Calculated properties

ordered Mg₀.₂₅Hg₀.₂₅Zn₀.₅Se in P4̄m2 / PBEsol / conduction-band effective mass: 0.08 m_e
YSc₃S₆ in Cm / rVV10 / cell volume per atom: 22.8 A^3/atom
LaNiBi in P6₃/mmc, on the lattice of LaNiSb / r²SCAN / D(E) averaged from about 0.2 eV below to about 0.2 eV above E_F: 0.456 states/eV per atom / highest spin magnetic moment among all atomic sites: 0.000 μB
MgGeO₃ in P2₁/m / rVV10 / cell volume per atom: 12.4 A^3/atom [lab value: MgGeO3 (C2/c): volume 10.88 Å³/atom (293 K, diffraction)]
IrPtGeSi in Pmc21 / MACE-MPA-0 (machine-learned potential) / cell volume per atom: 15.6 A^3/atom
SrIr₂Ge₂ in I4/mmm / r²SCAN / ρ_0 × λ (∥ c): 16.04 10⁻¹⁶ Ω m²
ZnIn₂ in I4/mcm / vdW-DF-cx / bulk elastic modulus: 51 GPa
Ta₃Zn in Pm3̄n / BEEF-vdW / bulk elastic modulus: 176 GPa
Mn₃CoNi₂ in Pmmm / PBEsol (remark: not the ground state) / heat of formation: 0.02 eV/atom
ordered Mg₀.₅Zn₀.₅SiP₂ in I4̄ / PET-OMAD-S (machine-learned potential) / Voigt–Reuss–Hill shear modulus: 39.52 GPa / Hill Young's modulus E_H: 102.1 GPa / C11: 120.4 GPa / C12: 62.41 GPa / C13: 65.09 GPa / C33: 110.5 GPa
RbCN in Pmmn / AK13 / conduction-band effective mass: 1.83 m_e
In₃PSb₂ in Imm2 / PBEsol / heat of formation: -0.09 eV/atom
antiperovskite Mn4N in Pm-3m, at 6 GPa / mBEEF / D(E) averaged from about 0.2 eV below to about 0.2 eV above E_F: 0.886 states/eV per atom / spin polarisation in the vicinity of the Fermi level: -61.59 % / highest spin magnetic moment among all atomic sites: 3.883 μB [lab value: Mn4N (Pm-3m) at ambient pressure: ordered moment 0.9 μB (for Mn, face-centre site)]
Ga₃AlBP₅ in R3m, -2.25% uniaxial strain along [11-20] / GFN1-xTB (tight binding) / ΔE vs. the undeformed cell: 3.131 meV/atom / uniaxial normal stress (compression negative): -2.247 GPa
ordered InAs₀.₈Sb₀.₂ in I4̄, +3.6% shear strain between [001] and [110] / GFN1-xTB (tight binding) / ΔE vs. the undeformed cell: 1.971 meV/atom / τ: 0.615 GPa
MoCuNi₂ in I4/mmm / PBEsol / minimum optical phonon frequency ω_min at the Γ point (imaginary modes negative): 186.7 cm-1 / ab-plane electron-phonon resistivity at 300 K: 39.19 μΩ-cm / e-ph resistivity at 300 K (I ∥ c): 53.02 μΩ-cm / e-ph coupling constant: 0.495 / conduction-electron mean free path at 300 K: 2.609 nm
ordered MgSn₀.₅Si₀.₅N₂ in I4̄2m, -4.5% uniaxial strain along [100] / r²SCAN / ΔE vs. the undeformed cell: 8.088 meV/atom / uniaxial normal stress (compression negative): -4.358 GPa
Ba₃HfZrTiO₉ in P3m1, -1% biaxial strain in the (0001) plane / PBEsol / ΔE vs. the undeformed cell: 2.919 meV/atom / average in-plane normal stress (+ tensile, − compressive): -3.431 GPa
GeTe2 in P21/c, at 6 GPa / rVV10 / minimum optical phonon frequency ω_min at the Γ point (imaginary modes negative): 16.63 cm-1
InGaSbAs in Pmc21 / PBEsol / heat of formation: -0.12 eV/atom
Ga3AlP2N2 in Cmm2 / r²SCAN / volumetric mass density: 4.425 g/cc / average distance from each atom to its closest neighbor: 2.073 Å / a: 7.017 Å / lattice constant b: 7.059 Å / lattice constant c: 4.942 Å / mean distance between the nitrogen site and the 4 closest atoms: 2.032 Å
FrCsBr₂Cl₂ in P1̄ / PBEsol / polycrystalline shear wave velocity: 1.090 km/s / θ_D^el: 105.0 K
NaCaScF₆ in P3 / PBEsol (remark: doubtful) / direction-averaged hole mass m_h (harmonic mean): 4.739 m_e
SnPb₃ in P4̄m2 / revTPSS / calculated band-gap energy: 0.00 eV